Simulation summary

Experiment gives GaO6Y3 (Cmc21) a band gap of 5.49 eV (powder, UV-visible absorption).
Q: What does DFT (r2SCAN) give for GaO$_{6}$Y$_{3}$ in Cmc2$_{1}$, No. 36?
A: The computed energy band gap is 4.42 eV.

Q: What does DFT (LDA) give for NiAl (nickel monoaluminide) in P2$_{1}$3, No. 198?
A: The average DOS within approximately ±0.2 eV of the Fermi level is 0.340 states/eV per atom.

Q: What does DFT (r2SCAN) give for Ag$_{2}$AuMnS$_{4}$ in I$\bar{4}$2m, No. 121 ((001)-plane biaxial strain: +0.5%)?
A: The average DOS within approximately ±0.2 eV of the Fermi level is 0.487 states/eV per atom, the spin polarization around the Fermi energy is 51.02 %, the maximum local spin moment is 3.053 μB, the E$_{strained}$ − E$_{unstrained}$ is 0.106 meV per atom and the mean biaxial stress (tension positive) is 0.126 GPa.

Q: What does MACE-MPA-0 (machine-learned potential) give for CdNaPSe$_{4}$ in I$\bar{4}$, No. 82 (remark: doubtful: it relaxed to a cell whose proportions differ from the given one's by over 8%)?
A: The V/N is 31.5 Å^3/atom.

Task: estimate the vdW-DF3-opt1 result for Na$_{3}$S$_{3}$SeV in R3m, No. 160.
Answer: formation energy per atom -1.00 eV atom⁻¹

In the lab, ReO3 (Pm-3m) shows a plasma energy of 5.5 eV.
Task: estimate the vdW-DF result for cubic rhenium(VI) oxide in Pm$\bar{3}$m, No. 221.
Answer: average DOS within approximately ±0.2 eV of the Fermi level 0.230 states/eV per atom, ⟨v$_{F}$⟩ 8.386 10⁵ m/s, orientationally averaged unscreened plasma frequency 5.562 eV and ρ × λ (directional average) 13.33 10⁻¹⁶ Ω m²

Task: estimate the PET-OMat-S (machine-learned potential) result for GePtSrZn$_{2}$ in I4mm, No. 107.
Answer: Hill shear modulus 25.21 GPa, VRH-averaged elastic modulus E 67.46 GPa, stiffness matrix element C11 105.0 GPa, stiffness matrix element C12 33.37 GPa, stiffness matrix element C13 60.84 GPa and stiffness matrix element C33 114.4 GPa

Q: What does r2SCAN+SOC give for Ir$_{7}$Ti in Fm$\bar{3}$m, No. 225 ((001)-plane biaxial strain: -2%)?
A: The V/N is 13.9 Å^3/atom.